Compound	Space group	measured	Method	Result
tripotassium hydrogen diselenate	C2/c	-	hybrid DFT (HSE06)	calculated direct gap E$_g$^dir 5.92 eV
OsSbTe	P2$_1$/c	-	hybrid DFT (HSE06)	calculated direct gap E$_g$^dir 1.78 eV
sarcopside-type trinickel bis(orthophosphate)	-	band gap = 4.74 eV (powder, diffuse reflectance)	r2SCAN+U+rVV10	calculated direct gap E$_g$^dir 4.09 eV
Ruddlesden-Popper Sr$_3$Fe$_2$O$_6$	I4/mmm	-	hybrid DFT (HSE06)	calculated direct gap E$_g$^dir 3.56 eV
AgZnGaTe$_3$	Cm	-	hybrid DFT (HSE06)	calculated direct gap E$_g$^dir 0.93 eV
Rb$_3$OCl	Pnma	-	hybrid DFT (HSE06)	calculated direct gap E$_g$^dir 2.67 eV
β-tripotassium hexafluoroaluminate	-	-	hybrid DFT (HSE06)	calculated direct gap E$_g$^dir 8.92 eV
Ra$_3$Ga$_2$O$_5$F$_2$	I4/mmm	-	hybrid DFT (HSE06)	calculated direct gap E$_g$^dir 3.24 eV
P$_4$O$_7$Se	P$\bar{1}$	-	r2SCAN+D4	calculated direct gap E$_g$^dir 3.95 eV
tetragonal scheelite bismuth vanadium tetraoxide	-	-	hybrid DFT (HSE06)	calculated direct gap E$_g$^dir 3.37 eV
As2S5	Fdd2	-	hybrid DFT (HSE06)	calculated direct gap E$_g$^dir 2.77 eV
CuBe$_2$GaSe$_4$	I$\bar{4}$	-	hybrid DFT (HSE06)	calculated direct gap E$_g$^dir 2.49 eV
RbNa2BO3	Pmmn	-	hybrid DFT (HSE06)	calculated direct gap E$_g$^dir 5.11 eV
stannite Cu2HgSnTe4	-	-	hybrid DFT (HSE06)	calculated direct gap E$_g$^dir 0.39 eV; calculated electronic band gap E$_g$ with SOC included 0.14 eV
NaGaTe2	I4/mcm	-	hybrid DFT (HSE06)	calculated direct gap E$_g$^dir 1.03 eV
K$_2$ZnSiTe$_4$	I$\bar{4}$2m	-	hybrid DFT (HSE06)	calculated direct gap E$_g$^dir 1.85 eV